Simulation summary

When the (100) facet of FeLiP (P4/nmm, #129) (film thickness 7.3 Å) is calculated with rSCAN (remark: doubtful), the calculated band gap is 0.0 eV.
We ran PBE+D3(BJ) on InCuP2Se6 (P-31c, #163) and found that its calculated band gap is 0.2 eV.
We ran PW91 on Ge2Sc2Te5 (Cm, #8) and found that its calculated band gap is 0.7 eV.
We ran GGA-PBEsol on the (110) surface of MgZnO2 (P4/mmm) (10.6 Å film) and found that its calculated band gap is 1.3 eV. As measured, Mg0.5Zn0.5O (alloy) has a band gap of 4.5 eV (film, metastable solid solution).
We ran PBE+D3(BJ)+U on the (10-10) facet of B4 ZnO (film thickness 8.4 Å) and found that its calculated band gap is 1.6 eV. When bulk ZnO (wurtzite, P63mc) is measured, the band gap is 3.37 eV (bulk).
We ran r²SCAN on Ti2VC3 (Immm) and found that its calculated band gap is 0.0 eV.
When SnZnTeSe (R3m) is calculated with LDA, the calculated band gap is 0.2 eV.
We ran HSE06@PBE on a two-dimensional structure of As2Se3 (P2_1/c, #14) (layer count 2) and found that its calculated band gap is 1.8 eV. Experimentally, bulk As2Se3 (P21/c) has a band gap of 1.8 eV.
We ran GGA-PBEsol on the (001) surface of Ag2CO3 (P21/m) (4.9 Å film) and found that its calculated band gap is 1.5 eV. As measured, bulk Ag2CO3 (monoclinic, P21/m) has a band gap of 2.36 eV (powder, UV-vis diffuse reflectance).
We ran r2SCAN+D3(BJ) on perovskite KMgF3 (Pm-3m) and found that its calculated band gap is 8.4 eV.
We ran r²SCAN on the (010) facet of Rh2SiGe (Pmc2_1, #26) (film thickness 12.9 Å) and found that its calculated band gap is 0.0 eV.
When a film with its surfaces parallel to the (111) planes of In3Y (with a thickness of about 11 Å) is calculated with HSEsol, the calculated band gap is 0.0 eV.
We ran GGA-PBE on AgO (I4_1/a, #88) (remark: doubtful: the gap is so narrow that the bands may be crossed or inverted) and found that its calculated band gap is 0.1 eV. Experimentally, AgO (P21/c) has a band gap of 1.0 eV (lower end of a quoted experimental range).
We ran vdW-DF-C09 on a film with its surfaces parallel to the (100) planes of MgSiO3 (thickness: approx. 12 Å, indexing: ordered cell, substitution: Se for outermost O) and found that its calculated band gap is 0.8 eV.
When the (110) facet of B2 AlCo (film thickness 6.0 Å) is calculated with GGA-PBEsol, the calculated band gap is 0.0 eV. Measurements on bulk AlCo (Pm-3m) find a band gap of 0 eV (metallic, no gap).
When the (11-20) facet of AlGaCu2O4 (P-3m1, #164) (film thickness 7.4 Å) is calculated with revPBE+D3(BJ), the calculated band gap is 0.9 eV. As measured, bulk CuAl0.5Ga0.5O2 (alloy, R-3m) has a band gap of 2.84 eV (optical absorption).
When the (11-20) facet of ZnCuSe2 (R3m, #160) (film thickness 7.8 Å) is calculated with PW91, the calculated band gap is 0.0 eV.
We ran GGA-PBE on the (110) facet of CuIr (P4/mmm, #123) (film thickness 15.0 Å) and found that its calculated band gap is 0.0 eV.
When Ge2STe (Cm, #8) is calculated with HSE06@PBE, the calculated band gap is 0.9 eV.
We ran PBE+D3 on the (001) surface of Au6Ag (C2/m) (6.4 Å film) and found that its calculated band gap is 0.0 eV.
When Al2NiCo (Pmc2_1, #26) is calculated with revPBE, the calculated band gap is 0.0 eV.
When In2PAs (P3m1, #156) is calculated with HSE03, the calculated band gap is 0.5 eV.
We ran GGA-PBEsol on FeCo2Pt3 (P4/mmm) and found that its calculated band gap is 0.0 eV.
When AuPt (P-6m2, #187) is calculated with GGA-PBEsol, the calculated band gap is 0.0 eV. Measurements on Au0.5Pt0.5 (alloy) find a band gap of 0 eV (metallic, no gap).
We ran r²SCAN on the (010) facet of Nb2S5 (Pmmn, #59) (film thickness 15.1 Å) and found that its calculated band gap is 0.0 eV.
We ran LDA on CdMg4Te5 (Cm) and found that its calculated band gap is 1.5 eV.
We ran GGA-PBEsol on the (001) surface of Sr2HfZrO6 (P21/c) (5.9 Å film) and found that its calculated band gap is 3.2 eV.
We ran HSE06@PBE on the (110) surface of zinc-blende SnC (F-43m) (5.3 Å film, hydrogen-capped) and found that its calculated band gap is 3.1 eV.
When the (110) facet of zincblende GaN (F-43m, #216) (film thickness 9.5 Å) is calculated with GGA-PBE, the calculated band gap is 1.7 eV. As measured, bulk GaN (cubic, F-43m) has a band gap of 3.3 eV.
When the (11-20) facet of Cd3SSeTe (P3m1, #156) (film thickness 4.3 Å) is calculated with HSE06, the calculated band gap is 2.9 eV.
We ran BLYP on a film with its surfaces parallel to the (100) planes of PtMo (approximately 11 Å in thickness, {0001}-oriented with respect to the parent hexagonal axes) and found that its calculated band gap is 0.0 eV.
We ran r2SCAN+D3(BJ) on W2Nb2S3Se4Te (Cm, #8) and found that its calculated band gap is 0.0 eV.